Computed values

With HSEsol, we obtain for CsGaTe2 (C2/c, No. 15) an E_form of -0.8 eV/atom.

With r2SCAN+rVV10, we obtain for Hg3Au2Te4 (I-42m, No. 121) an E_form of 0.0 eV/atom.

With r2SCAN+U, we obtain for NiHfSi2O7 (C2) an E_form of -3.0 eV/atom.

Calculations on Lu2O2S (P-3m1) with r2SCAN+rVV10 yield an E_form of -3.5 eV/atom.

With DFT (r2SCAN), we obtain for BeB2CN4 (Pmn21) an E_form of -0.9 eV/atom.

With DFT (r2SCAN), we obtain for LaFe6Pd2TlSb24 (R-3) an E_form of -0.1 eV/atom.

With r2SCANh, we obtain for Ga4Al5BiSb6As2 (P1) an E_form of -0.3 eV/atom.

Calculations on Li6Mg2CdSi3Te12 (I-4, No. 82) with DFT (r2SCAN) yield an E_form of -0.7 eV/atom.

Calculations on Zr3N2 (Immm, No. 71) with DFT (r2SCAN) yield an E_form of -1.6 eV/atom.

With r2SCAN+rVV10, we obtain for InHf4S7 (R-3m, No. 166) an E_form of -1.6 eV/atom.

When TaS2 (P63/mmc) is measured, the formation enthalpy is -354 kJ/mol (powder, Kubaschewski's thermochemical tables). Calculations on 1T-tantalum(IV) sulfide (P-3m1, No. 164) with rev-vdW-DF2 yield an E_form of -1.1 eV/atom.

When As2Se3 (P21/c) is measured, the formation enthalpy is -86.11 kJ/mol (powder, 298.15 K, fluorine combustion calorimetry). Calculations on As2Se3 (arsenic selenide) (C2/m, No. 12) with r2SCAN+rVV10 yield an E_form of -0.1 eV/atom.

Calculations on W4B3 (C2/m, No. 12) with DFT (r2SCAN) yield an E_form of -0.2 eV/atom.

With hybrid DFT (HSE06), we obtain for AgCuO3 (Cc, No. 9) an E_form of 0.0 eV/atom.

Calculations on CdSb2 (I4122, No. 98) with DFT (r2SCAN) yield an E_form of -0.1 eV/atom.

Calculations on InGa2Al10Sb11As2 (C2, No. 5) with DFT (r2SCAN) yield an E_form of -0.3 eV/atom.

In experiments on ZrTiO4 (orthorhombic alpha-PbO2 type, disordered, Pbcn), the formation enthalpy is -2015 kJ/mol (powder, 298 K, oxide-melt solution calorimetry with tabulated oxide enthalpies). Calculations on ZrTiO4 (zirconium titanate) (P2/c, No. 13) with hybrid DFT (HSE06) yield an E_form of -3.4 eV/atom.

Calculations on delafossite copper scandium oxide (R-3m, No. 166) with r2SCAN+U+rVV10 yield an E_form of -2.7 eV/atom.

With r2SCAN+rVV10, we obtain for BaAgCuAlSe4 (I-4, No. 82) an E_form of -1.0 eV/atom.

With DFT (r2SCAN), we obtain for RaIn4Se7 (C2/c, No. 15) an E_form of -1.0 eV/atom.

With DFT (r2SCAN), we obtain for Heusler ScPt2Al an E_form of -1.2 eV/atom.

Calculations on Fe3Al2Si3 (P-4n2, No. 118) with DFT (r2SCAN) yield an E_form of -0.2 eV/atom.

Calculations on CrB4O6N (P63/m, No. 176) with r2SCAN+U yield an E_form of -2.3 eV/atom.

With DFT (r2SCAN), we obtain for Zn3InGe4O12 (R3) an E_form of -1.7 eV/atom.

Calculations on ZnSi4C3N2 (I-4m2, No. 119) with DFT (r2SCAN) yield an E_form of -0.5 eV/atom.

With DFT (r2SCAN), we obtain for Ta7Mo2Ga3 (P42/mmc, No. 131) an E_form of -0.1 eV/atom.

With hybrid DFT (HSE06), we obtain for Li2Zn2Mo2O9 (P-3c1, No. 165) an E_form of -1.8 eV/atom.

With DFT (r2SCAN), we obtain for MgAlSiP3 (C222, No. 21) an E_form of -0.5 eV/atom.

Calculations on Be3Sn2P4Se (F222) with DFT (r2SCAN) yield an E_form of -0.4 eV/atom.

With DFT (r2SCAN), we obtain for Mn2GaCr3Se8 (R-3m) an E_form of -0.8 eV/atom.

Calculations on Ba2YGa (Cmcm, No. 63) with DFT (r2SCAN) yield an E_form of -0.3 eV/atom.

With DFT (LDA), we obtain for Pd7Zn3 (P4/mmm, No. 123) an E_form of -0.4 eV/atom.